Computed values

- chalcopyrite CuInS2, As(Cu) defect, 1 in 8: HISS computed width of the largest electronic gap close to EF 1.538 eV, computed E_LUMO − E_HOMO 1.538 eV; vs measured: undoped CuInS2 (chalcopyrite, I-42d): band gap 1.53 eV
- wolframite-type MgWO4, Hf(W) defect, 1 in 8: HSE06 computed width of the largest electronic gap close to EF 2.530 eV, computed E_LUMO − E_HOMO 2.070 eV, cell spin magnetic moment 2 μ_B, maximum atom-resolved spin moment 0.813 μ_B; vs measured: undoped MgWO4 (wolframite, monoclinic, P2/c): band gap 4.06 eV
- orthorhombic Al4TiGeO10 [Amm2, #38]: TPSSh computed width of the largest electronic gap close to EF 4.424 eV, computed E_LUMO − E_HOMO 4.424 eV
- orthorhombic FeCl4 [Cmmm, #65], V(Cl)⁰ defect (2-fold site), 40-atom cell: HSE06 (remark: doubtful) computed width of the largest electronic gap close to EF 0.470 eV
- Al3As2Sb [Pm], Mg substituting for Al (site 4 of 6), 1 in 12: r²SCAN computed width of the largest electronic gap close to EF 1.188 eV, computed E_LUMO − E_HOMO 0.000 eV
- trigonal Ga6SbAs5 [P31m, #157], Si(Ga) defect (site 2 of 3), 1 in 18: r²SCAN computed width of the largest electronic gap close to EF 0.341 eV, computed E_LUMO − E_HOMO 0.000 eV
- monoclinic BiSb3Se4Te2 [Cm, #8], S(Se) defect (site 2 of 4), 1 in 12: r2SCANh computed width of the largest electronic gap close to EF 0.825 eV, computed E_LUMO − E_HOMO 0.825 eV
- beta-TeO3: evGW0@r2SCAN computed width of the largest electronic gap close to EF 3.672 eV, computed E_LUMO − E_HOMO 3.672 eV; vs measured: band gap 3.25 eV (VF3-type rhombohedral (phase I, beta-TeO3), powder)
- hexagonal WO3 [P6/mmm], Si substituting for O (site 1 of 2), 3.7% Si: PBEsol computed width of the largest electronic gap close to EF 1.230 eV, computed E_LUMO − E_HOMO 0.000 eV; vs measured: WO3 (P6/mmm): band gap 2.81 eV (nanostructure, UV-vis diffuse reflectance)
- orthorhombic TiSi6C7 [Imm2, #44], Ge(Si) defect (site 1 of 3), 8.33% Ge: HISS computed width of the largest electronic gap close to EF 2.373 eV, computed E_LUMO − E_HOMO 2.373 eV
- trigonal Cd2ZnSeTe2 [P3m1, #156], I(Te) defect (site 3 of 4), 1 in 16: PBEsol computed width of the largest electronic gap close to EF 0.383 eV, computed E_LUMO − E_HOMO 0.000 eV
- rhombohedral beta-CuCNS, Se(C) defect, 25% Se: r²SCAN computed width of the largest electronic gap close to EF 1.349 eV, computed E_LUMO − E_HOMO 0.389 eV; vs measured: undoped CuCNS (beta, hexagonal (rhombohedral), R3m): band gap 3.6 eV (powder, UV-visible absorption)
- orthorhombic NbW2ReSe8 [Imm2, #44], V(W)⁰ defect, 24-atom cell: N12-SX computed width of the largest electronic gap close to EF 0.228 eV, computed E_LUMO − E_HOMO 0.228 eV
- double perovskite Sr2AlNbO6, S(O) defect, 1 in 24: PBE0 computed width of the largest electronic gap close to EF 4.750 eV, computed E_LUMO − E_HOMO 4.750 eV
- triclinic Cd3Zn3S4Se2 [P1, #1]: r2SCAN+rVV10 computed width of the largest electronic gap close to EF 1.654 eV, computed E_LUMO − E_HOMO 1.654 eV
- orthorhombic Sc2GaAl2N5 [Imm2, #44], V(Al)⁰ defect (site 2 of 2), 50-atom cell: HSE06 computed width of the largest electronic gap close to EF 1.078 eV, computed E_LUMO − E_HOMO 0.730 eV, cell spin magnetic moment 3 μ_B, maximum atom-resolved spin moment 0.663 μ_B
- monoclinic Zn5SSe3Te [Cm, #8], Te(i)⁰ defect, 30-atom cell: HSE06 computed width of the largest electronic gap close to EF 1.776 eV, computed E_LUMO − E_HOMO 1.776 eV
- BSe, C(B) defect in a sheet, 1 in 32: HSE03 (remark: doubtful: differences from other cells or methods may come from unequal k-meshes, smearings or other settings) computed width of the largest electronic gap close to EF 2.213 eV, cell spin magnetic moment 1 μ_B, maximum atom-resolved spin moment 0.185 μ_B
- MoO2Cl2, 2D sheet: HSE12s computed width of the largest electronic gap close to EF 3.447 eV, computed E_LUMO − E_HOMO 3.447 eV
- Ga4Al3P4As3 [R3m], neutral Al vacancy (site 1 of 3), 42-atom cell: HSE06 computed width of the largest electronic gap close to EF 1.447 eV, computed E_LUMO − E_HOMO 0.000 eV
- tetragonal MgSeO4 [I-4, #82], Nb(Se) defect, 1 in 8: HSE06 (remark: doubtful: the cells may be in different spin or electronic states, so their differences needn't come from the stated change) computed width of the largest electronic gap close to EF 4.954 eV, computed E_LUMO − E_HOMO 0.000 eV
- delafossite YCuO2 [R-3m, #166], Sb(Cu) defect, 1 in 7: SOGGA11-X (remark: doubtful) computed width of the largest electronic gap close to EF 2.963 eV; vs measured: undoped YCuO2 (phase not stated): optical gap 3.5 eV
- trigonal ZnHfN2 [P3m1, #156], O(N) defect (6-fold site), 1 in 18: vdW-DF computed width of the largest electronic gap close to EF 2.172 eV, computed E_LUMO − E_HOMO 0.000 eV
- Cu2ZnSnS4 [I-42m]: revPBE0 computed width of the largest electronic gap close to EF 1.984 eV, computed E_LUMO − E_HOMO 1.984 eV